First-principles data

trigonal CaFeTeO₆ [P312, no. 149], neutral O self-interstitial, 27-atom supercell; r2SCAN meta-GGA; largest shift of a host atom: 0.230 Å
monoclinic Sr₂HfSe₄ [P2₁/m, no. 11]; HSE06 hybrid DFT; computed band gap: 2.96 eV
(100)-oriented tetragonal InGa₃N₄ surface [I-42m, no. 121], film 11.6 angstroms in thickness; HSE06 hybrid DFT; computed band gap: 1.46 eV; vs lab value: InGa3N4 (alloy, P63mc): band gap = 2.55 eV (film, 105 nm, 295 K, optical transmission)
monoclinic CoRhNi₄Al₈ [P2/m, no. 10]; r2SCAN meta-GGA; mean distance from Co to its 14 nearest neighbours: 2.618 Å; mean distance from Rh to its 14 nearest neighbours: 2.651 Å
triclinic K₂B₂S₇ [P-1, no. 2], neutral S vacancy (site 3 of 4), 44-atom simulation cell, with respect to the elemental phases; r2SCAN+rVV10; formation energy: 0.81 eV
hexagonal La₂Ni₂GeSi [P-6m2, no. 187], neutral Si vacancy, 24-atom supercell; DFT (PBEsol); density of states within about 0.4 eV of the Fermi level: 0.920 states/eV per atom
orthorhombic AgS₂ [Fmmm, no. 69], nanosheet, 3L; rVV10; density of states within about 0.2 eV of the Fermi level: 0.174 states/eV per atom
AlTe [C2/m], sheet, 2 layers; r2SCAN+D3(BJ); cleavage energy: 0.24 J/m²